1. MnRh2In in No. 123, -2% equibiaxial strain in (001): DFT-r2SCAN lowest optical phonon at the zone centre (negative if imaginary) 141.4 cm⁻¹
2. Sc2MoO6 in I-42m: RPA@r2SCAN (remark: doubtful: it includes the strain energy of another functional's geometry) energy of formation -2.94 eV/atom
3. WZr3S4Se2Te2 in P3m1: r2SCAN+D3(BJ) energy of formation -1.09 eV/atom
4. GaAlBP3 in No. 44: MACE-MPA-0 (machine-learned potential) elastic Debye temperature 468.4 K
5. Mo2NiCuAl6 in No. 38: DFT (LDA) (remark: doubtful: it includes the strain energy of another functional's geometry) energy of formation -0.18 eV/atom
6. Ga2AlN3 in P3m1, +2% biaxial strain in the (0001) plane: PBE0 computed smallest direct gap 4.322 eV; vs measured: Ga2AlN3 (alloy, P63mc): band gap 4.09 eV (film, photoluminescence peak)
7. orthorhombic perovskite MgTiO3 in No. 62: DFT-HSE06 elastic Debye temperature 839.1 K; vs measured: MgTiO3 (R-3): Debye temperature 687 K (from elastic constants, from the density and sound velocities measured by Liebermann)
8. ZrSn2S2Se4 in No. 8, 2 GPa: HSE06+D3 lattice constant a 13.70 Å, lattice constant b 3.711 Å, lattice constant c 8.666 Å, density 5.489 g/cm³, mean distance to the nearest neighbour 2.605 Å, shortest distance from S to its first shell of neighbours 2.537 Å
9. BaPt3Si in P4/nmm: DFT-PBEsol lowest optical phonon at the zone centre (negative if imaginary) 62.64 cm⁻¹
10. Sn5S2Se2Te in No. 12: DFT-r2SCAN mean distance from the Sn site to its 6 nearest neighbours 3.022 Å
11. Sc4PdAg3 in No. 123: WC density of states within about 0.2 eV of the Fermi level 0.845 states/eV per atom
12. Rb6OSe2 in No. 164: DFT-PBEsol mean electron mass 0.26 m_e
13. SmSF in No. 166: SOGGA density of states within about 0.2 eV of the Fermi level 2.474 states/eV per atom, spin polarisation near the Fermi level 100 %, largest spin moment on one atom 5.129 μB
14. Ba2FePbN6 in No. 123: PBEsol+DMFT largest lasting moment of a d shell in the paramagnet 1.249 μB, largest instantaneous moment of a d shell 2.092 μB
15. In6AlP5Sb2 in R3m, +2.4% biaxial strain in the (0001) plane, other dimensions held: MS-B86bl energy relative to the unstrained cell 12.30 meV/atom, mean in-plane stress, positive in tension 2.871 GPa
16. Na3TaS4 in No. 121: SCAN0 computed band gap 4.71 eV
17. MgBe3S3Se in No. 25: DFT-HSE06 computed band gap 3.71 eV
18. Y3ScO6 in No. 148, 16 GPa: DD-RSH-CAM computed smallest direct gap 7.962 eV
19. PdO2F in No. 20, +1.5% equibiaxial strain in (010): DFT-r2SCAN volume 11.8 Å³/atom
20. KRhSe2 in R-3m, +1% uniaxial strain along [0001]: DFT-HSE06 mean transverse strain -0.190 %
21. NbAg2 in No. 191, shear strain of +3.38% between the [0001] and [1-100] directions: SCAN density of states within about 0.2 eV of the Fermi level 0.274 states/eV per atom, mean Fermi velocity 5.380 10⁵ m/s
22. Mg2Ag3Cd3 in No. 187, uniaxial strain ∥ [1-100]: +1.6%: DFT (LDA) computed band gap 0.00 eV
23. Sc2MnCdC in No. 123: PBEsol+SOC net moment 0.00 μB/atom
24. hexagonal La2O2S, +3% equibiaxial strain in (0001): DFT (LDA) energy relative to the unstrained cell 20.21 meV/atom, mean in-plane stress, positive in tension 5.385 GPa